{"compound": "CBrN", "space_group": "I4mm", "method": "DFT (LDA)", "remark": "doubtful: the pseudopotential, basis or grid may have caused an error", "electron effective mass [mₑ]": 0.96}
{"compound": "Ti2Ca3O7", "space_group": "Cmc21", "system": "-0.75% equibiaxial strain in (001)", "lab value": "unstrained Ti2Ca3O7 (Cmc21): band gap 3.94 eV (single crystal, 300 K, optical absorption)", "method": "DFT-PBEsol", "calculated bandgap [eV]": 2.55}
{"compound": "CuInSn6", "space_group": "R-3", "method": "SG4", "mean density of states in a window of roughly ±0.2 eV centred on E_F [states/eV per atom]": 0.474}
{"compound": "Cu7Rh", "space_group": "Fm-3m", "system": "+1% equibiaxial strain in (001)", "method": "r2SCAN+rVV10", "mean density of states in a window of roughly ±0.2 eV centred on E_F [states/eV per atom]": 0.430, "strain energy [meV/atom]": 0.956, "average in-plane stress (σ_xx + σ_yy)/2 (tensile > 0) [GPa]": 1.272}
{"compound": "W3Se3S2Te", "space_group": "Cm", "method": "DFT-PBEsol", "harmonic average of the effective mass of holes over crystal directions [mₑ]": 0.910}
{"compound": "Co7CaO12", "space_group": "Im-3", "method": "HLE17", "remark": "not the ground state", "mean density of states in a window of roughly ±0.4 eV centred on E_F [states/eV per atom]": 0.266, "spin polarization around the Fermi energy [%]": 9.91, "largest local magnetic moment (spin contribution) [Bohr magnetons]": 1.849}
{"compound": "B3P2As", "space_group": "Pmm2", "system": "under 16 GPa", "method": "DFT-HSE06", "calculated minimum direct band gap [eV]": 1.932}
{"compound": "H8TiN2F6", "space_group": "P-3m1", "system": "under 1 GPa", "method": "r2SCAN+D3(BJ)", "median optical transition energy [eV]": 12.26}